HISS gives tetragonal Ag<sub>2</sub>CdI<sub>4</sub> in I-42m a minimum optical phonon frequency ω<sub>min</sub> at the Γ point (imaginary modes negative) of 29.99 cm-1. DFT-r2SCAN predicts that Ga<sub>2</sub>Al<sub>2</sub>PBi<sub>3</sub> in Amm2 has a minimum optical phonon frequency ω<sub>min</sub> at the Γ point (imaginary modes negative) of 30.58 cm-1. vdW-DF-cx predicts that MgAgZn<sub>2</sub> in P4/mmm (on the lattice of MgPdZn2) has a minimum optical phonon frequency ω<sub>min</sub> at the Γ point (imaginary modes negative) of 134.9 cm-1. DFT-PBEsol gives MgLaCoAl<sub>2</sub> in P4/mmm a minimum optical phonon frequency ω<sub>min</sub> at the Γ point (imaginary modes negative) of 84.78 cm-1. DFT-PBEsol gives CaMg2Bi2 in P-3m1 (+1.5% biaxial strain in the (0001) plane) a minimum optical phonon frequency ω<sub>min</sub> at the Γ point (imaginary modes negative) of 55.87 cm-1, an orientation-averaged phonon thermal conductivity at 300 K of 3.748 W m-1 K-1, a κ<sub>ph</sub>(300 K) perpendicular to the c axis of 3.737 W m-1 K-1, a c-axis lattice thermal conductivity at 300 K of 3.770 W m-1 K-1 and a directionally averaged lattice thermal conductivity at 300 K without isotope scattering of 3.765 W m-1 K-1. Measurements on unstrained CaMg2Bi2 (P-3m1) find a thermal conductivity of 2.91 W/(m K) (polycrystal, 295 K, less the electrons' part, measured total less Wiedemann-Franz electronic part). Measurements on unstrained CaMg2Bi2 (P-3m1) find a thermal conductivity of 2.9 W/(m K) (polycrystal, 302 K, less the electrons' part). DFT-HSE06 gives La<sub>3</sub>GaO in P4/mmm a minimum optical phonon frequency ω<sub>min</sub> at the Γ point (imaginary modes negative) of 70.78 cm-1. DFT-PBEsol predicts that TaMn<sub>4</sub>Ru in F-43m (-1% biaxial strain in the (111) plane) has a minimum optical phonon frequency ω<sub>min</sub> at the Γ point (imaginary modes negative) of 114.5 cm-1. DFT-PBEsol predicts that HfZn3 in Pm-3m has a minimum optical phonon frequency ω<sub>min</sub> at the Γ point (imaginary modes negative) of 111.2 cm-1. DFT (LDA) predicts that MgGaBi in F-43m has a minimum optical phonon frequency ω<sub>min</sub> at the Γ point (imaginary modes negative) of 64.64 cm-1. PET-OMAD-S+D3(BJ) (machine-learned potential) gives SiBiS<sub>3</sub> in P-31m a minimum optical phonon frequency ω<sub>min</sub> at the Γ point (imaginary modes negative) of 14.48 cm-1. DFT-HSE06 gives PdNi<sub>2</sub>Ge<sub>4</sub> in R-3m a minimum optical phonon frequency ω<sub>min</sub> at the Γ point (imaginary modes negative) of 78.43 cm-1. DFT-PBEsol predicts that BaLaAuO<sub>4</sub> in I4mm (on the lattice of BaLaCuO4) has a minimum optical phonon frequency ω<sub>min</sub> at the Γ point (imaginary modes negative) of 60.74 cm-1. DFT-PBEsol gives SrAgSi3 in I4mm (+2.4% biaxial strain in the (110) plane) a minimum optical phonon frequency ω<sub>min</sub> at the Γ point (imaginary modes negative) of 89.00 cm-1. DFT (LDA) predicts that Cu<sub>2</sub>Sn in Fm-3m has a minimum optical phonon frequency ω<sub>min</sub> at the Γ point (imaginary modes negative) of 131.8 cm-1. DFT-r2SCAN gives SiSn in P-6m2 (-1% biaxial strain in the (0001) plane) a minimum optical phonon frequency ω<sub>min</sub> at the Γ point (imaginary modes negative) of 50.68 cm-1, an orientation-averaged phonon thermal conductivity at 300 K of 62.75 W m-1 K-1, a κ<sub>ph</sub>(300 K) perpendicular to the c axis of 68.83 W m-1 K-1, a c-axis lattice thermal conductivity at 300 K of 50.59 W m-1 K-1 and a directionally averaged lattice thermal conductivity at 300 K without isotope scattering of 73.43 W m-1 K-1. DFT-PBEsol gives Na2CdGeSe4 in I-42m a minimum optical phonon frequency ω<sub>min</sub> at the Γ point (imaginary modes negative) of 52.03 cm-1. DFT-r2SCAN predicts that Ti3Ru in Immm has a minimum optical phonon frequency ω<sub>min</sub> at the Γ point (imaginary modes negative) of 173.4 cm-1. CAM-B3LYP+SOC predicts that Al3GaSb2Bi2 in Fmm2 (-1% uniaxial strain along [010]) has a minimum optical phonon frequency ω<sub>min</sub> at the Γ point (imaginary modes negative) of 65.62 cm-1. Stillinger-Weber (force field) predicts that Hg<sub>3</sub>SeTe<sub>2</sub> in I-4m2 (-1.5% uniaxial strain along [100]) has a minimum optical phonon frequency ω<sub>min</sub> at the Γ point (imaginary modes negative) of 44.94 cm-1. DFT-PBEsol gives Ti2VW in Fm-3m a minimum optical phonon frequency ω<sub>min</sub> at the Γ point (imaginary modes negative) of 109.4 cm-1. DFT-PBEsol predicts that WC-type ZrS in P-6m2 (+2% biaxial strain in the (10-10) plane) has a minimum optical phonon frequency ω<sub>min</sub> at the Γ point (imaginary modes negative) of 294.2 cm-1. PET-OMat-S (machine-learned potential) predicts that Ca<sub>2</sub>La<sub>4</sub>Ge<sub>2</sub>ON in I4/mmm has a minimum optical phonon frequency ω<sub>min</sub> at the Γ point (imaginary modes negative) of -26.75 cm-1. DFT-PBEsol predicts that InAl7N5AsP2 in Pm (-2% uniaxial strain along [010]) has a minimum optical phonon frequency ω<sub>min</sub> at the Γ point (imaginary modes negative) of 66.23 cm-1. DFT-PBEsol gives ZrMoSi in P-62m a minimum optical phonon frequency ω<sub>min</sub> at the Γ point (imaginary modes negative) of 118.0 cm-1.